scheelite zirconium germanate | PET-MAD-S 1.6 (machine-learned potential) | volume 10.5 Å³ per atom [expt.: volume = 10.41 Å³/atom (diffraction)]
ordered Cd₀.₅Zn₀.₅O (010) in Pmc2₁, orthorhombic, 6.0 Å thick film | DFT (PBEsol) | ionization potential 6.10 eV
Na₂LiN₃O₆ (010) in Imm2, orthorhombic, 15.4 Å thick film | revPBE | computed band gap 2.18 eV
skutterudite cobalt triphosphide | DFT (PBE) (remark: doubtful) | density of states within about 0.4 eV of the Fermi level 0.056 states/eV per atom
GeSi₂N₄ in I4̄2d, tetragonal | DFT (PBE) | lattice constant a 6.587 Å | lattice constant c 6.683 Å
ordered Mg₀.₂₅Zn₀.₇₅O (112̄0) in P3m1, trigonal, 6.5 Å thick film | DFT (PBEsol) | electron affinity 4.12 eV
La₂GeBr₂ in R3̄m, rhombohedral, two-dimensional crystal, N = 2 layers | r2SCAN+D3(BJ) | cleavage energy 0.21 J/m²
Sc₅AlN₆ (100) in C2/m, monoclinic, 6.7 Å thick film | PET-MAD-S 1.6+D3(BJ) (machine-learned potential) | surface energy 1.67 J/m²
ZrTiN2Cl2 in Pmm2, sheet, 1 layer | PBE+D3(BJ) (remark: doubtful) | ionization potential 6.24 eV
indium disilicate (In₂Si₂O₇) in C2/m, monoclinic, (110) face, 10.4 Å thick film | DFT (PBEsol) | electron affinity 4.99 eV
TaMoS3Se in P3m1, As substituting for S (site 3 of 3), 8.33% As | r2SCAN+rVV10 (remark: doubtful: the average over energy may be far from the value at the Fermi level itself, and can even change the other way) | density of states within about 0.4 eV of the Fermi level 0.352 states/eV per atom
ZrTiSi4 in Amm2 | DFT-LDA | density of states within about 0.2 eV of the Fermi level 0.238 states/eV per atom
Al₃P₂As (100) in I4̄m2, tetragonal, 5.9 Å thick film | DFT (PBEsol) | electron affinity 5.18 eV
Y₂Sc₂InN₅ in I4/mmm, tetragonal | PET-OMat-S (machine-learned potential) | bulk modulus 163 GPa
Ga4Al3Sb7 in Cm, neutral Sb-on-Ga antisite (site 4 of 4), 42-atom cell | DFT (PBEsol) | mean outward shift of the defect site's first shell of neighbours 0.263 Å | largest shift of a host atom 0.291 Å
CaZrSi₂, (010) surface slab, ~8 Å thick, indexed on the ordered crystal's axes | DFT (PBE) | density of states at the Fermi level 0.841 states/eV per atom
Zn₃SSe₂ in P6₃mc, hexagonal | DFT (PBE) | formation energy -0.73 eV per atom
YAgSe₂ in P3m1, trigonal | DFT-LDA | formation energy -1.20 eV per atom
C in Fd-3m, (111) surface, 10.3 Å film, hydrogen-capped | PET-OMat-S (machine-learned potential) | surface energy relative to the bulk and H2 molecules -1.006 J/m²
zinc-blende CdTe in F-43m, (110) surface, 9.4 Å film | HSE06 hybrid DFT | ionization potential 5.81 eV [expt.: ionisation energy = 5.78 eV ((110) face, photothreshold)]
Al₄TaNb₃O₁₆ in Immm, orthorhombic, neutral niobium-on-aluminum antisite defect (Nb_Al) (site 2 of 2), supercell of 24 atoms | r2SCAN meta-GGA | mean outward shift of the defect site's first shell of neighbours 0.039 Å | largest shift of a host atom 0.181 Å
TaNbO5 in P21/m, (010) surface, 3.8 Å film | DFT (PBEsol) | surface energy 0.61 J/m²
InGaSb2 in C2 | DFT (PBEsol) | volume 31.5 Å³ per atom
ScAlGaN₃ (010) in C2/c, monoclinic, 4.6 Å thick film | r2SCAN meta-GGA (remark: doubtful: it includes the strain energy of another functional's geometry) | surface energy 2.25 J/m²
TiWSi₄ (110) in F222, orthorhombic, 8.2 Å thick film | DFT (PBE) | work function 4.30 eV
ordered Sc₀.₈Al₀.₂N (010) in Immm, orthorhombic, 4.4 Å thick film | DFT (PBEsol) | computed smallest direct gap 0.701 eV
scandium tantalate (ScTaO₄) in P1̄, triclinic | HSE06 hybrid DFT | computed band gap 5.06 eV
silicon nitride (Si₃N₄), (0001) surface slab, thickness: approx. 7 Å | DFT (PBEsol) | ionization potential 5.81 eV
TaNbW₂O₈ in Cmm2, orthorhombic | r2SCAN meta-GGA | lattice constant a 6.970 Å | lattice constant b 6.984 Å | lattice constant c 5.689 Å | density 9.227 g/cm³ | mean distance to the nearest neighbour 1.996 Å | mean distance from O to its 3 nearest neighbours 2.043 Å
2H-gallium arsenide | PET-MAD-S 1.6 (machine-learned potential) | volume 22.8 Å³ per atom [expt.: GaAs (F-43m): volume = 22.59 Å³/atom (diffraction)]
Zr₂S₂SeTe in P3m1, trigonal | DFT-LDA | density of states within about 0.4 eV of the Fermi level 0.574 states/eV per atom
rocksalt tin selenide (001), 9.0 Å thick film | DFT (PBEsol) (remark: doubtful: it includes the strain energy of another functional's geometry) | surface energy 0.30 J/m²